DFT results

formula & space group & system & method & remark & ω_max(Γ) [cm^-1] & experimental value \\
\hline
wurtzite InN & - & -1% uniaxial strain along [0001] & GFN1-xTB (tight binding) & without LO-TO splitting & 433 & InN (F-43m): highest zone-centre phonon 457 cm⁻¹ (film, Raman scattering) \\
Ge1 O4 Sn1 & Cmmm & - & PET-MAD-S 1.6 (machine-learned potential) & without LO-TO splitting & 803 & - \\
O5 Sb1 Ta1 & Cmmm & - & PET-OMAD-S (machine-learned potential) & without LO-TO splitting & 1019 & - \\
Bi1 Sb1 Se3 & - & two-dimensional crystal & PBEsol & without LO-TO splitting & 201 & - \\
Al1 Ni4 Si1 & P-6m2 & - & SevenNet-l3i5 (machine-learned potential) & without LO-TO splitting & 382 & - \\
Fe2 Ni1 & Fm-3m & - & PBEsol & without LO-TO splitting & 274 & - \\
HfSi3C4 & P3m1 & - & GFN1-xTB (tight binding) & without LO-TO splitting & 839 & - \\
C15 ZrMo2 & Fd-3m & +0.8% biaxial strain in the (001) plane & PBEsol & without LO-TO splitting & 330 & - \\
Mg2 O6 Si1 Sn1 & R3 & - & MACE-MPA-0+D3(BJ) (machine-learned potential) & without LO-TO splitting & 695 & - \\
Ge1 I2 P2 Sb2 & R3m & - & PET-MAD-S 1.6 (machine-learned potential) & without LO-TO splitting & 313 & - \\
Hf2 Li1 & I4/mmm & - & LDA & without LO-TO splitting & 382 & - \\
Mg1 Pb1 Se1 Te1 & R3m & on the lattice of PbCdSeTe & PET-MAD-S 1.6 (machine-learned potential) & without LO-TO splitting & 194 & - \\